Simulation summary

compound, space group, case, theory, remark, result, expt.
PdNi₂Al, "P4/mmm, tetragonal", "uniaxial [001] strain of -1.5%, laterally clamped", WC, -, computed energy gap 0.00 eV, -
Ca₃ZnO₄, "Cmmm, orthorhombic", "uniaxial [001] strain of -2.4%, laterally clamped", rigid-ion Morse (force field), -, energy difference ΔE with respect to the unstrained lattice 4.570 meV/atom; longitudinal stress in uniaxial tension (+) or compression (−) -5.004 GPa, -
BaHgBiH, P4/nmm, -, hybrid DFT (HSE06), without LO-TO splitting, highest-frequency Γ mode without LO–TO splitting 670 cm-1, -
moissanite-6H (silicon carbide), -, ε_biax = +1% in the (101̄0) plane, DFT (r2SCAN), without LO-TO splitting, highest-frequency Γ mode without LO–TO splitting 933 cm-1, "unstrained SiC (3C (zinc blende), F-43m): highest zone-centre phonon = 797.5 cm⁻¹ (292 K, FTIR reflectance)"
HfSnSe₂Te₂, "C2/m, monoclinic", -, DFT-LDA, -, density of states within about 0.2 eV of the Fermi energy 0.469 states/eV per atom, -
Mo5Al, Cmmm, on the lattice of Ta5Al, SCAN, -, density of states within about 0.2 eV of the Fermi energy 0.960 states/eV per atom, -
SrCaO₂, "P4/mmm, tetragonal", -, DFT (PBEsol), -, mean atomic volume 15.3 Å3/atom, -
VWO₂, "R3̄m, rhombohedral", -, PBEsol+SOC, -, density of states within about 0.2 eV of the Fermi energy 0.605 states/eV per atom, -